Simulation summary

Calculations on orthorhombic Ba3HfO9Ti2 in No. 35 with DFT-r2SCAN (remark: doubtful: it includes the strain energy of another functional's geometry) yield a formation energy of -3.55 eV per atom. Calculations on Ru4GeSi in P-6m2 with DFT-PBE (remark: doubtful) yield a formation energy of -0.01 eV per atom. Calculations on Rb2KMnF6 in I4/mmm with PBE+U yield a formation energy of -2.99 eV per atom. Calculations on Ba8As4OH2 in I4/mmm with DFT-r2SCAN yield a formation energy of -1.40 eV per atom. With DFT-PBE, we obtain for trigonal C5HfSi5Sn in No. 156 (remark: doubtful: it includes the strain energy of another functional's geometry) a formation energy of 0.19 eV per atom. With DFT-PBE, we obtain for tetragonal BaBi2MnNb in No. 119 (remark: doubtful: it includes the strain energy of another functional's geometry) a formation energy of -0.10 eV per atom. Calculations on monoclinic CN3Nb4 in No. 8 with PBE+rVV10L (remark: doubtful: it includes the strain energy of another functional's geometry) yield a formation energy of -1.03 eV per atom. With PBE+D3, we obtain for orthorhombic MgO3Zn2 in No. 44 a formation energy of -1.84 eV per atom. Calculations on IrCoNiSi6 in P3m1 with vdW-DF (remark: doubtful: it includes the strain energy of another functional's geometry) yield a formation energy of -0.21 eV per atom. With DFT (LDA), we obtain for orthorhombic ordered Cd0.8Hg0.2Se in No. 44 a formation energy of -0.41 eV per atom. In the lab, HfO4Si (I41/amd) shows a formation enthalpy of -2050 kJ/mol (powder, 298 K, drop solution calorimetry). Calculations on monoclinic HfO4Si in No. 4 with DFT-PBEsol yield a formation energy of -3.01 eV per atom. Calculations on Cd2SSe in Cc with PBE+D3(BJ) yield a formation energy of -0.61 eV per atom. Calculations on rhombohedral C2CrTi in No. 166 with DFT-PBE (remark: doubtful) yield a formation energy of -0.40 eV per atom. Calculations on monoclinic ordered Hf0.625Zr0.375Si in No. 5 with DFT-PBE yield a formation energy of -0.86 eV per atom. Calculations on InAlSb2 in Cm with PET-MAD-S 1.6 (machine-learned potential) yield a formation energy of 0.00 eV per atom. With DFT-PBE, we obtain for trigonal NiPt2Si6 in No. 164 a formation energy of -0.36 eV per atom.